Computed values

Compound, Space group, Case, Functional, Result, observed
C5Hf8, R-3m, "biaxially strained by +2% in the (0001) plane, cell otherwise fixed", SevenNet-0 (machine-learned potential), strain-induced change in total energy 15.26 meV/atom; average of the two in-plane principal stresses (tension taken as positive) 7.617 GPa, -
AlN, -, sheet, HSE06@PBE, calculated lowest direct bandgap 4.882 eV, -
α-AlLiO2, -, -1% equibiaxial strain in (0001), HSE06@PBE, calculated lowest direct bandgap 8.620 eV, -
c-BN, -, -, r²SCAN+D3(BJ)-ATM, average volume per atom 5.9 A^3/atom, volume 5.91 Å³/atom (diffraction)
BeHgTe4Zn2, C2, +1.6% equibiaxial strain in (001), SevenNet-0 (machine-learned potential), average volume per atom 29.7 A^3/atom, -
CCd3Se, Pmmm, -, SCAN, density of states within about 0.2 eV of the Fermi energy 0.069 states/eV per atom, -
AlCuTi2, P4/mmm, -, r2SCAN, a 2.812 angstrom; lattice parameter c 15.24 angstrom; crystallographic density D_x 5.132 g/cm^3; average nearest-neighbor distance ⟨d_NN⟩ 2.733 angstrom; shortest Ti–X distance (X in the first shell) 2.683 angstrom; d_max from Ti to its first coordination shell 2.836 angstrom, -
B2Ni13Y3, P6/mmm, under 1.5 GPa, PBEsol, density of states within about 0.4 eV of the Fermi energy 0.768 states/eV per atom; spin polarization near the Fermi level -11.06 %; largest on-site spin moment 0.187 μ_B, -
Ca4Ni19In5, Pm, -, PBE, a 8.199 angstrom; b-axis length 4.890 angstrom; lattice parameter c 10.41 angstrom; lattice parameter β (conventional cell) 90.20 °, -
Au2Se3Sn, Imm2, -, PBE, average volume per atom 29.1 A^3/atom, -
S5Se3W4, Pm, +0.5% equibiaxial strain in (001), HSE06@PBE, calculated lowest direct bandgap 1.599 eV, -
Al3GaN4, P3m1, -1.5% equibiaxial strain in (0001), PBE0@PBE, calculated energy band gap 5.44 eV, "Al0.75Ga0.25N (alloy, wurtzite, P63mc): band gap 5.25 eV (film, 300 K, deep-UV photoluminescence)"